DFT results

rhombohedral LuOH (R3̄m, No. 166) was studied in GAM (remark: without LO-TO splitting), where its top zone-centre optical mode equals 1125 cm-1. Within SevenNet-l3i5 (machine-learned potential), orthorhombic Nb₃Cr (Immm, No. 71) (remark: doubtful: it relaxed to a cell whose proportions differ from the given one's by over 8%; without LO-TO splitting) is found to have a top zone-centre optical mode of 232 cm-1. RbBaCl3 (P4/mbm) was studied in GGA-PBEsol (remark: without LO-TO splitting), where its top zone-centre optical mode equals 220 cm-1. Within HSE, trigonal Sr₂Ni₃ (P3̄m1, No. 164) (remark: without LO-TO splitting) is found to have a top zone-centre optical mode of 259 cm-1. tetragonal V₇Ir (I4/mmm, No. 139) was studied in GGA-PBEsol (remark: without LO-TO splitting), where its top zone-centre optical mode equals 318 cm-1. trigonal SrGaSiH (P3m1, No. 156) ((101̄0) plane strained biaxially by +2.4%) was studied in GGA-PBEsol (remark: without LO-TO splitting), where its top zone-centre optical mode equals 1094 cm-1. Within SevenNet-l3i5 (machine-learned potential), rhombohedral Co₂Pt₃Ni₂ (R3m, No. 160) (remark: without LO-TO splitting) is found to have a top zone-centre optical mode of 315 cm-1. orthorhombic Cu₂SnS₂Te (Imm2, No. 44) was studied in WC (remark: without LO-TO splitting), where its top zone-centre optical mode equals 321 cm-1. Within PET-OMAD-S (machine-learned potential), tetragonal SrCuGe₃ (I4mm, No. 107) (remark: without LO-TO splitting) is found to have a top zone-centre optical mode of 214 cm-1. Within SevenNet-0 (machine-learned potential), TlAlF6 (R-3) (remark: without LO-TO splitting) is found to have a top zone-centre optical mode of 601 cm-1. cubic AuPbSb (F4̄3m, No. 216) was studied in optB88-vdW (remark: without LO-TO splitting), where its top zone-centre optical mode equals 91 cm-1. rhombohedral ordered GaSe₀.₅S₀.₅ (R3m, No. 160) was studied in r²SCAN+D3(BJ) (remark: without LO-TO splitting), where its top zone-centre optical mode equals 341 cm-1. As measured, GaSe0.5S0.5 (alloy, layered hexagonal, P63/mmc) has a highest zone-centre phonon of 340 cm⁻¹ (Raman spectroscopy). Within GGA-PBEsol, MgZn2O3 (I-4m2) (remark: without LO-TO splitting) is found to have a top zone-centre optical mode of 579 cm-1. monoclinic Bi₃SbSe₃ (P2₁/m, No. 11) was studied in PET-OMAD-S (machine-learned potential) (remark: without LO-TO splitting), where its top zone-centre optical mode equals 170 cm-1. trigonal MoCr₃Al₂C₂ (P3m1, No. 156) was studied in SevenNet-l3i5 (machine-learned potential) (remark: without LO-TO splitting), where its top zone-centre optical mode equals 624 cm-1. Within PET-OMat-S+D3(BJ) (machine-learned potential), triclinic C₆H₁₄Fe₂N₄O₄Te₂ (P1̄, No. 2) (remark: without LO-TO splitting) is found to have a top zone-centre optical mode of 3051 cm-1. Within MACE-MPA-0 (machine-learned potential), hexagonal RuPt₂CoGe₂ (P6̄m2, No. 187) (remark: without LO-TO splitting) is found to have a top zone-centre optical mode of 215 cm-1. Within Stillinger-Weber (force field), monoclinic CdHgZn₂Te₄ (Cm, No. 8) (remark: without LO-TO splitting) is found to have a top zone-centre optical mode of 266 cm-1. tetragonal LaVMnP₂ (I4̄m2, No. 119) was studied in rVV10 (remark: doubtful; without LO-TO splitting), where its top zone-centre optical mode equals 365 cm-1. rhombohedral Li₃VS₃Te (R3m, No. 160) was studied in SevenNet-l3i5 (machine-learned potential) (remark: without LO-TO splitting), where its top zone-centre optical mode equals 494 cm-1. Within r²SCAN, orthorhombic MnFe₈Pd₃ (Pmmm, No. 47) (remark: without LO-TO splitting) is found to have a top zone-centre optical mode of 271 cm-1. hexagonal TiNiGe (P6̄m2, No. 187) was studied in PET-OMat-S (machine-learned potential) (remark: without LO-TO splitting), where its top zone-centre optical mode equals 286 cm-1. Within GGA-PBEsol, monoclinic PdAgF₄ (C2/m, No. 12) (remark: without LO-TO splitting) is found to have a top zone-centre optical mode of 514 cm-1. trigonal Ni₂Sn₃ (P3̄m1, No. 164) was studied in MACE-MPA-0 (machine-learned potential) (remark: without LO-TO splitting), where its top zone-centre optical mode equals 161 cm-1.